Simulation summary

At the GGA-PBEsol level, Zr2Mo2InTe8 [Imm2] ((001) in-plane biaxial strain of +0.5%) shows a total magnetic moment per atom of 0.00 μ_B/atom.

According to GGA-PBE, WMo2VSe8 [P-6m2] ((0001) in-plane biaxial strain of +1%) has a total magnetic moment per atom of 0.08 μ_B/atom.

At the GGA-PBEsol level, a 2D sheet of VMoSe4 shows a total magnetic moment per atom of 0.00 μ_B/atom.

At the DFT-LDA level, lacunar spinel Mo4AlS8 [F-43m] ((001) in-plane biaxial strain of +1.5%) shows a total magnetic moment per atom of 0.00 μ_B/atom.

At the GGA-PBEsol level, FePtNi6 [P4/mmm] ((001) in-plane biaxial strain of -3%) shows a total magnetic moment per atom of 0.81 μ_B/atom.

At the GGA-PBEsol level, Hf2ZrVO8 [Cmmm] ((001) in-plane biaxial strain of -3.6%) shows a total magnetic moment per atom of 0.08 μ_B/atom.

At the GGA-PBEsol level, SbFeO3 [R3c] (shear strain of +0.75% between the [11-20] and [0001] directions) shows a total magnetic moment per atom of 0.00 μ_B/atom.

According to PBE+U, LiAgMn2F6 [P2_1/m] has a total magnetic moment per atom of 0.00 μ_B/atom.

According to PBE+U, GdAg3Ga6Al [R-3c] has a total magnetic moment per atom of 0.00 μ_B/atom.

According to HSE, MoVTe4 [P-6m2] has a total magnetic moment per atom of 0.17 μ_B/atom.

According to BLYP, a 2D sheet of V2SiO2 has a total magnetic moment per atom of 0.61 μ_B/atom.

At the BLYP level, Heusler Ni2MnSn [Fm-3m] (-0.8% biaxial strain in the (111) plane) shows a total magnetic moment per atom of 0.97 μ_B/atom. In experiments on unstrained Ni2MnSn (L21, Fm-3m), the saturation moment per atom is 1.05 μB (spontaneous magnetisation at 4.2 or 5 K).

At the GGA-PBEsol level, RuRhCo2 [P3m1] ((0001) in-plane biaxial strain of +0.75%) shows a total magnetic moment per atom of 0.75 μ_B/atom.

According to GGA-PBEsol, ErNi2Si2 [I4/mmm] has a total magnetic moment per atom of 0.53 μ_B/atom.

At the GGA-PBEsol level, CdMnSe2 [R-3m] (under biaxial strain of +2.4% in the (0001) plane, other dimensions fixed) shows a total magnetic moment per atom of 0.00 μ_B/atom.

At the WC level, CoNiGeSi [Pmm2] (under biaxial strain of +2.4% in the (010) plane, other dimensions fixed) shows a total magnetic moment per atom of 0.09 μ_B/atom.

According to HSE, InVNAs [P3m1] has a total magnetic moment per atom of 0.33 μ_B/atom.

According to PW91, Co2AgCu2 [R-3m] (-1.2% biaxial strain in the (0001) plane) has a total magnetic moment per atom of 0.67 μ_B/atom.

At the GGA-PBE level, FeN [Fm-3m] (at the lattice parameters of VN) shows a total magnetic moment per atom of 1.29 μ_B/atom.

At the GGA-PBEsol level, Pr3InN [Pm-3m] shows a total magnetic moment per atom of 1.37 μ_B/atom.

At the LAK level, LiMnAu2 [Fm-3m] (under an applied pressure of 2 GPa) shows a total magnetic moment per atom of 1.09 μ_B/atom.

At the r²SCAN level, Pb2MnMoO6 [C2/m] shows a total magnetic moment per atom of 0.00 μ_B/atom.

At the RPBE level, CoAg3 [P-6m2] (+1% biaxial strain in the (0001) plane) shows a total magnetic moment per atom of 0.46 μ_B/atom.

According to GGA-PBE, FeBiBr [Pmn21] has a total magnetic moment per atom of 0.73 μ_B/atom.

According to GGA-PBE, CoPd3Sn2Bi2 [Cmc2_1] has a total magnetic moment per atom of 0.00 μ_B/atom.

According to GGA-PBE, IrCo [R-3m] ((0001) in-plane biaxial strain of +1%) has a total magnetic moment per atom of 0.00 μ_B/atom.

At the GGA-PBE level, CuRuRhNi [F-43m] (at the lattice parameters of CuRuCoNi) shows a total magnetic moment per atom of 0.00 μ_B/atom.

At the GGA-PBEsol level, BaMnO3 [R3m] ((0001) in-plane biaxial strain of +4.5%) shows a total magnetic moment per atom of 0.20 μ_B/atom.

According to PBE+U, MnSe [Cmc21] (+2% uniaxial strain along [010]) has a total magnetic moment per atom of 0.00 μ_B/atom.

According to GGA-PBE, Mn2Ni2SiGe [Pmc2_1] has a total magnetic moment per atom of 0.96 μ_B/atom.

At the HSE03 level, H4CoO2Cl2 [C2/m] shows a total magnetic moment per atom of 0.33 μ_B/atom. In the lab, H4CoO2Cl2 (C2/m) shows a saturation moment per atom of 0.3333 μB (in a saturating field, 4 K, magnetization).

According to PBE+D3(BJ), W2TiReS8 [P3m1] (+2% [11-20] uniaxial strain) has a total magnetic moment per atom of 0.03 μ_B/atom.